Simulation summary

GFN1-xTB (tight binding) gives GaAl4P4Sb [Cm, #8] (biaxial ε∥ = -3%, (001) plane) an E_strain of 13.99 meV/atom and an average in-plane stress (σxx + σyy)/2 (tensile > 0) of -3.493 GPa.
vdW-DF-cx predicts that KNa2S3 [Amm2, #38] (+1.5% uniaxial strain parallel to [100]) has a directional harmonic mean hole mass ⟨1/mh*⟩⁻¹ of 1.427 m₀.
GGA-PBEsol gives PbCsBr2I [P4/mmm, #123] (remark: doubtful: the k-mesh, or the interpolation on it, may be too coarse) a mean electronic dielectric constant ε∞ of 4.550 and a long-wavelength refractive index n∞ averaged over polarisation directions of 2.133.
r²SCAN predicts that Ba2ScTaO6 [P4/mmm] (-1.2% biaxial strain in the (001) plane) (remark: doubtful) has a directional harmonic mean hole mass ⟨1/mh*⟩⁻¹ of 1.634 m₀.
GGA-PBEsol gives MoSiC2 [P6_3mc, #186] a crystallographic density Dx of 5.350 g/cm^3, a mean NN distance of 1.928 Å, a lattice constant a of 3.088 Å, a lattice parameter c of 11.13 Å and a mean distance between the molybdenum site and the 4 closest atoms of 2.039 Å.
As measured, CuBiSCl2 (Cmcm) has a volume of 21.81 Å³/atom (diffraction). r2SCAN+D3(BJ) gives CuBiSCl2 [Cmcm] an average volume per atom of 21.3 Å³ per atom.
When Ga2O3 (C2/m) is measured, the formation enthalpy is -1080 kJ/mol, or -2.24 eV/atom (298 K). r²SCAN gives CaIrO3-type Ga2O3 [Cmcm, #63] (remark: doubtful: it includes the strain energy of another functional's geometry) a formation energy per atom of -1.83 eV per atom.
r²SCAN predicts that SnHfSr2O6 [Fm-3m, #225] (remark: without LO-TO splitting) has a highest-frequency Γ mode without LO–TO splitting of 852 1/cm.
Experiment gives Si3N4 (P63/m) an electronic permittivity of 4. GGA-PBE predicts that beta-Si3N4 has a mean electronic dielectric constant ε∞ of 4.247.
GGA-PBE predicts that Y2Cs2S3O [Pm, #6] has a conduction-band effective mass of 0.53 m₀.
HSEsol gives double perovskite GaAgCs2Br6 [Fm-3m, #225] a calculated band gap of 0.95 eV.
r2SCAN0 predicts that Na2H4NiSe2O10 [P-1, #2] (biaxial ε∥ = +2%, (100) plane) has a magnetic moment per atom of 0.11 μ_B/atom.
GGA-PBEsol gives HfTiCrN3 [P3m1, #156] (+1.2% uniaxial strain parallel to [0001]) a magnetic moment per atom of 0.00 μ_B/atom.
DFT-LDA predicts that PbSi5C6 [P3m1] (remark: doubtful: it includes the strain energy of another functional's geometry) has a formation energy per atom of 0.18 eV per atom.
HSE06@PBE gives GaMg2AgS4 [Pmn2_1, #31] a calculated direct gap Eg,dir of 3.419 eV.
GGA-PBE gives SnSi4 [R-3m, #166] (biaxial ε∥ = +1.2%, (10-10) plane) an E_strain of 3.306 meV/atom and an average in-plane stress (σxx + σyy)/2 (tensile > 0) of 1.844 GPa.